First-principles data

When Ca2NiAu3Ga4 (space group P-4m2) (+1.2% biaxial strain in the (100) plane) is calculated with DFT (r2SCAN) (remark: doubtful), the total energy per atom referenced to zero strain is 2.040 meV per atom.
We ran LAK on cesium rubidium selenide (Cs<sub>3</sub>RbSe<sub>2</sub>) (space group Ibam, #72) (remark: doubtful: it includes the strain energy of another functional's geometry) and found that its ΔE relative to the P-4m2 configuration is -4.362 meV per atom.
We ran WC on Cd<sub>2</sub>MgSSe<sub>2</sub> (space group P-3m1, #164) and found that its calculated direct band gap is 1.020 eV.
We ran DFT-LDA on potassium lithium niobium sulfide (KLiNb<sub>2</sub>S<sub>6</sub>) (space group R3, #146) and found that its V/N is 23.6 A^3/atom.
Experiment gives Sb2SeTe2 (R-3m) a volume of 30.32 Å³/atom (302 K, diffraction). We ran r²SCAN+rVV10 on Sb<sub>2</sub>SeTe<sub>2</sub> (space group R3m, #160) and found that its V/N is 30.9 A^3/atom.
When magnesium yttrium nickel silicide (MgY<sub>2</sub>Ni<sub>4</sub>Si<sub>3</sub>) (space group P-4m2, #115) (+0.5% biaxial strain in the (110) plane) is calculated with rMGGAC (remark: doubtful: the run may have ended in a false, metastable or unconverged electronic or spin state), the density of states within about 0.2 eV of the Fermi energy is 0.587 states/eV per atom.
We ran rVV10 on C5H5FIN (space group P21/m) (at 3 GPa) and found that its V/N is 11.2 A^3/atom.
When In<sub>3</sub>Ga<sub>4</sub>P<sub>4</sub>As<sub>3</sub> (space group R3m, #160) (-1.5% biaxial strain in the (0001) plane) is calculated with SevenNet-l3i5 (machine-learned potential), the total energy per atom referenced to zero strain is 4.179 meV per atom and the mean biaxial stress (tension positive) is -1.842 GPa.
In the lab, unstrained MnCo2Ge (L21, Fm-3m) shows an ordered moment of 3.6 μB (for Mn). We ran DFT-LDA on MnCo2Ge (space group Fm-3m) (+1% biaxial strain in the (111) plane) and found that its density of states within about 0.2 eV of the Fermi energy is 0.330 states/eV per atom, its Fermi velocity averaged over the Fermi surface is 4.967 10⁵ m/s, its spin polarization P close to the Fermi level is 90.59 % and its largest local spin magnetic moment μ<sub>spin</sub> is 3.253 μB.
When CuBiO2 (space group P21/m) (-1.5% biaxial strain in the (001) plane) is calculated with PET-OMAD-S (machine-learned potential), the total energy per atom referenced to zero strain is 1.978 meV per atom and the mean biaxial stress (tension positive) is -1.264 GPa.
When copper vanadium aluminum oxide (Cu<sub>2</sub>VAlO<sub>4</sub>) (space group P-3m1, #164) is calculated with DFT (PBEsol), the calculated energy band gap is 0.00 eV.
We ran r²SCAN+D3(BJ) on trigonal V2ReS4Se2 (space group P3m1) (with the lattice vectors of Ta2ReS4Se2) and found that its calculated energy band gap is 0.00 eV.
When indium scandium thallium selenide (InScTl<sub>2</sub>Se<sub>4</sub>) (space group P2/m, #10) is calculated with PET-OMat-S (machine-learned potential), the lowest optical phonon frequency at Γ (imaginary shown as negative) is 30.86 1/cm.
When indium aluminum phosphide (In<sub>7</sub>AlP<sub>8</sub>) (space group Amm2, #38) is calculated with DFT (PBEsol), the electron effective mass m* is 0.07 m₀.
We ran DFT (r2SCAN) on AgBSe2 (space group I-42d) and found that its lowest optical phonon frequency at Γ (imaginary shown as negative) is 26.98 1/cm.
Measurements on NbCo2Al (Fm-3m) find a saturation moment per atom of 0.338 μB (at 4.2 or 5 K). When Heusler NbCo<sub>2</sub>Al is calculated with hybrid DFT (HSE06), the magnetic moment per atom is 0.52 μB/atom.